Calculations on WMo2Se4Te2 (space group P-6m2) with SCAN+rVV10 yield an E_f of -0.44 eV/atom.

With PET-MAD-S 1.6+D3(BJ) (machine-learned potential), we obtain for AuC2N3 (space group Cmcm, orthorhombic) (remark: without LO-TO splitting) a highest-frequency Γ mode without LO–TO splitting of 2373 1/cm.

Calculations on InBaTe2F (space group P4/mmm, tetragonal) with LDA yield a N(E) within ~0.2 eV of EF of 0.299 states/eV per atom.

With PBEsol, we obtain for hcp cadmium metal (remark: doubtful: it relaxed to a cell whose proportions differ from the given one's by over 8%) a V/N of 20.8 Å³/atom. Experimentally, Cd (P63/mmc) has a volume of 21.59 Å³/atom (diffraction).

With mTASK, we obtain for titanium monophosphide (TiP) (space group Fm-3m, cubic) (at the lattice parameters of ScP) a N(E) within ~0.2 eV of EF of 0.884 states/eV per atom and a mean Fermi velocity ⟨vF⟩ of 4.602 10⁵ m/s.

Calculations on Nb5Pb (space group Cmmm) (+1% biaxial strain in the (010) plane) with AM05 yield a computed E_gap of 0.00 eV.

With DD-r2SCANH, we obtain for LaH2I (space group R-3m, rhombohedral) a computed minimum direct energy gap of 3.993 eV.

With MS-B86bl, we obtain for Hg3Be3SeTe5 (space group P3m1, trigonal) (-1% uniaxial deformation along [0001]) a V/N of 27.8 Å³/atom.